| Formula | Space group | System | Functional | Cell volume per atom [A^3/atom] | measured |
|---|---|---|---|---|---|
| MnFePd6 | P4/mmm | +0.75% biaxial strain in the (001) plane | PBEsol | 14.2 | - |
| YbNiSb | F-43m | +1.2% biaxial strain in the (001) plane | PBEsol | 20.9 | unstrained YbNiSb (F-43m): volume = 20.23 Å³/atom (diffraction) |
| HgAl2SiO6 | P-3m1 | - | MACE-MPA-0+D3(BJ) (machine-learned potential) | 11.0 | - |
| MgSiN2 | P3m1 | - | MACE-MPA-0 (machine-learned potential) | 11.0 | - |
| MnCr2O4 (manganese chromite) | I41md | -1.5% isotropic strain within the (100) plane | PBEsol | 10.2 | unstrained MnCr2O4 (Fd-3m): volume = 10.72 Å³/atom (diffraction) |
| Bi2Al4O9 | Pbam | -2.25% isotropic strain within the (001) plane | PBEsol | 11.6 | unstrained Bi2Al4O9 (Pbam): volume = 11.91 Å³/atom (300 K, diffraction) |
| Fe2GeS4 (iron germanium sulfide) | Fd-3m | -1.6% isotropic strain within the (001) plane | PBEsol | 15.6 | - |
| PtNiGe2 | P21/m | -1.5% isotropic strain within the (001) plane | MACE-MPA-0 (machine-learned potential) | 15.3 | - |
| Ni3CdN | Pm-3m | - | PBE | 11.5 | volume = 11.40 Å³/atom (diffraction) |
| ZrGe2SiO8 | Amm2 | - | SevenNet-l3i5 (machine-learned potential) | 10.3 | - |
| MnHfO3 | R3c | +1.5% biaxial strain in the (0001) plane | PBE | 12.3 | - |
| TiSiC2 | P63mc | - | PET-OMat-S+D3(BJ) (machine-learned potential) | 11.6 | - |